DFT results

| formula | space group | system | experiment | theory | remark | result |
|---|---|---|---|---|---|---|
| Co2NiO3 | P-3m1 | - | - | SevenNet-l3i5 (machine-learned potential) | not the ground state; doubtful: it relaxed to a cell whose proportions differ from the given one's by over 8% | volume per atom 9.7 Å^3/atom |
| BrCu3I2 | Imm2 | - | - | GFN1-xTB (tight binding) | - | isotropic aggregate VS 1.735 km/s; elastic-constant Debye temperature TD 191.6 K |
| Al3N2As | Cmc21 | +2.25% biaxial strain in the (001) plane | - | TM | - | computed direct band gap 1.993 eV |
| Mo3Se3Te5V | P3m1 | - | - | DFT-r2SCAN | - | magnetic moment per atom 0.08 μ_B/atom |
| Al5CoIrTa | P2 | P2 ordering | - | MACE-MPA-0 (machine-learned potential) | - | Γ-point frequency of the computational cell's topmost phonon branch 368.0 1/cm; total energy with respect to the Pmm2-ordered phase 37.33 meV/atom |
| PdPt4 | C2/m | at 4 GPa | - | DFT-PBEsol | - | average DOS within approximately ±0.2 eV of the Fermi level 1.795 states/eV per atom |
| Ag4InSc5 | P4/mmm | - | - | DFT (LDA) | - | average DOS within approximately ±0.2 eV of the Fermi level 0.895 states/eV per atom |
| AuFe2Pd6 | Fmmm | spin-polarized, FM | - | DFT-PBEsol | - | magnetic moment per atom 0.89 μ_B/atom |
| CH3Cl | Cmc2_1 | - | - | rev-vdW-DF2 | - | computed direct band gap 5.752 eV |
| Hg3Zn3SSe5 | P3m1 | - | - | DFT-HSE06 | - | computed VBM–CBM gap 0.53 eV |
| AlCrLa2O6 | P4/mmm | - | - | CHGNet 0.3.0 (machine-learned potential) | not the ground state; without LO-TO splitting | highest Γ-point phonon frequency 717 1/cm |
| hcp Al | P6_3/mmc | - | Al (Fm-3m): volume = 16.60 Å³/atom (diffraction) | PET-MAD-S 1.6 (machine-learned potential) | - | volume per atom 16.0 Å^3/atom |